Calculated properties

Task: estimate the DFT-PBE result for tetragonal RuAl2 (space group P4/mmm).
Answer: volume per atom 17.1 Å³ per atom

Q: What does DFT-PBEsol give for trigonal Ti4Al2CN (space group P-3m1)?
A: The volume per atom is 13.2 Å³ per atom.

Task: estimate the DFT-PBE result for SiC (space group P3m1).
Answer: volume per atom 11.0 Å³ per atom
In experiments on SiC (51-layer polytype, R3m), the volume is 10.34 Å³/atom (diffraction).

Q: What does DFT-r2SCAN give for B2 RuTi?
A: The volume per atom is 14.5 Å³ per atom.
Experiment gives it a volume of 14.47 Å³/atom (diffraction).

Q: What does GFN1-xTB (tight binding) give for anatase TiO2 (space group I41/amd)?
A: The volume per atom is 10.2 Å³ per atom.
In the lab, it shows a volume of 11.36 Å³/atom (diffraction).

Task: estimate the DFT-PBEsol result for hexagonal ZnSe (space group P6_3/mmc).
Answer: volume per atom 18.5 Å³ per atom
Experimentally, ZnSe (F-43m) has a volume of 22.55 Å³/atom (diffraction).

Task: estimate the DFT-PBEsol result for cubic Rb3NaBr4 (space group Pm-3m).
Answer: volume per atom 37.4 Å³ per atom

Q: What does PET-OMAD-S (machine-learned potential) give for tetragonal LaPd2Ga2 (space group I4/mmm) (remark: doubtful: it relaxed to a cell whose proportions differ from the given one's by over 8%)?
A: The volume per atom is 19.0 Å³ per atom.